First-principles data

When W2TcAlSi5 in I4mm is calculated with r2SCAN, the density is 8.71 g/cm³, the energy above competing phases is 16 meV/atom, the cohesive energy is 5.88 eV/atom and the states at Fermi level is 0.07 per eV per atom. We ran r2SCAN+rVV10 on orthorhombic palladium diselenide in Pbca and found that its volume is 21.9 Å³/atom. In the lab, it shows a volume of 21.20 Å³/atom (diffraction). We ran r2SCAN+rVV10 on TeO2 in P21/c (remark: without LO-TO splitting) and found that its top optical phonon is 718 cm-1. As measured, TeO2 (P43212) has a highest zone-centre phonon of 786 cm⁻¹ (single crystal, 85 K, Raman scattering). When CaCu2Zn3 in P6/mmm (wavelength: 555, thickness: 10) is calculated with PBEsol, from the optical spectrum, the plasma energy of the free electrons is 6.74 eV. When Na2HgSnS4 in Pc is calculated with r2SCAN+rVV10, the energy of formation is -0.79 eV/atom. We ran r2SCAN+D4 on Te2SeO7 in P-1 and found that its density is 4.67 g/cm³ and its energy above competing phases is 103 meV/atom. In experiments on Te2SeO7 (Pmn21), the density is 4.85 g/cm³ (X-ray diffraction). When ScSeBr in Cmcm is calculated with HSE06+D3, the energy of formation is -1.93 eV/atom. When BaLa2BeO5 in I4/mcm is calculated with HSE06, the theoretical band gap is 5.08 eV. When Y2O2Te (yttrium oxytelluride) in I4/mmm is calculated with r2SCAN+rVV10, the volume is 18.9 Å³/atom. We ran r2SCAN on CdBeF4 in I4_1/a and found that its highest zone-centre line's slope with pressure is 6.29 cm⁻¹ per GPa, its highest zone-centre line's Grüneisen parameter is 0.91, its highest Raman-active line's slope with pressure is 6.29 cm⁻¹ per GPa, its least Grüneisen parameter of a zone-centre line above 50 cm⁻¹ is 0.34, its bulk modulus under hydrostatic pressure is 112 GPa and its highest vibration at Γ, without the longitudinal shift is 772 cm⁻¹. We ran HSE06 on Cs3GaWO6 in P2/m and found that its theoretical band gap is 4.82 eV. We ran AMSET (r2SCAN's bands fitted to HSE06's, with spin-orbit coupling) on Ba2TiSnO6 in Fm-3m (temperature: 600, bands: hse06, carriers: electrons, doping: 21) and found that its Seebeck coefficient with 10²¹ electrons per cm³ at 600 K by AMSET is -80 μV/K. When LiPSe3 in C2/m is calculated with r2SCAN, the density is 3.77 g/cm³ and the cohesive energy is 3.02 eV/atom. We ran r2SCAN on rhombohedral K2Sn2O3 and found that its mean electron mass is 0.48 m_e. When AsO (arsenic monoxide) in P2_1/c is calculated with r2SCAN, the net moment is 0.00 μB/atom. When CaCu2O3 in Pmmn is calculated with rev-vdW-DF2, the theoretical band gap is 0.00 eV. When K2TlAs5S9 in P1 is calculated with r2SCAN+rVV10, the energy of formation is -0.46 eV/atom. When Na2ZnSiSe4 in I-42m is calculated with PET-OMAD, Reuss's bound at 300 K (on a structure that the potential relaxed and DFT didn't), the Reuss bulk modulus at 300 K by a learned potential is 26 GPa. When Ba3Zn2As2O2 in R-3m is calculated with r2SCAN, the volume is 22.7 Å³/atom. When SrLaCu2O6 in Fm-3m is calculated with r2SCAN, the theoretical band gap is 0.00 eV. We ran HSE06 on GaTeCl in Pnnm and found that its theoretical least direct gap is 3.16 eV. When tetragonal InTe in I4/mcm is calculated with r2SCAN+rVV10, the plasmonic quality −ε1/ε2 at 532 nm is 0.00, the reflectance at 532 nm is 47 %, the transmittance of daylight through a film 10 nm thick is 26 % and the contrast of the reflectance between polarisations at 532 nm is 3 points. When Tm4IrHg3 in P4/mmm is calculated with r2SCAN, the density is 13.47 g/cm³, the energy above competing phases is 26 meV/atom and the states at Fermi level is 0.48 per eV per atom. When ThTaN3 in R3c is calculated with HSE06, the theoretical band gap is 2.86 eV. When RbH2Br2Cl in Imm2 is calculated with r2SCAN+rVV10, the net moment is 0.00 μB/atom. When LiSbP2O7 in P21 is calculated with r2SCAN, the density is 3.22 g/cm³, the energy above competing phases is 37 meV/atom and the cohesive energy is 4.98 eV/atom. We ran HSE06 on BiSbS2I2 in P2_1/m and found that its theoretical band gap is 2.21 eV. When Cs2PtCl4F in P4/mmm is calculated with r2SCAN+rVV10 with independent particles and HSE06's gap, at long wavelengths, the long-wave birefringence by independent particles is 0.034 and the long-wave refractive index by independent particles is 1.80. When Ba4Sn3 in I-43d is calculated with r2SCAN+rVV10, the volume is 41.4 Å³/atom. When SmInO3 in P6_3cm is calculated with r2SCAN, for one domain at 0 K, the size of the longitudinal piezoelectric coefficient d along c is 0.6 pC/N. When NaCo2AuO4 in P-6m2 (temperature: 300) is calculated with Boltzmann equation in PET-OMat, on a structure that the potential relaxed and DFT didn't, the mean lattice thermal conductivity at 300 K by the Boltzmann equation in a learned potential is 24.93 W/(m K), the lattice thermal conductivity in its best direction at 300 K by the Boltzmann equation in a learned potential is 34.90 W/(m K), the lattice thermal conductivity in its worst direction at 300 K by the Boltzmann equation in a learned potential is 4.98 W/(m K), the ratio of the best direction's lattice thermal conductivity to the worst's at 300 K by the Boltzmann equation in a learned potential is 7.00, the mean lattice thermal conductivity with one isotope of each element at 300 K by the Boltzmann equation in a learned potential is 24.95 W/(m K) and the mean width of the phonons, as a share of their frequency, at 300 K by the Boltzmann equation in a learned potential is 0.8 %. When CdGaPS in Cc is calculated with a calculation of effective masses (r2SCAN on HSE06's structure, without spin-orbit coupling), the hole mass in the lightest direction is 0.39 mₑ, the hole mass in the heaviest direction is 2.19 mₑ, the holes' distance to the next band at their edge is 0.12 eV, the electrons' least distance to the next band, among the states near their edge is 0.98 eV, the holes' least distance to the next band, among the states near their edge is 0.05 eV and the mean mass of the heavier carrier in r2SCAN is 0.79 mₑ.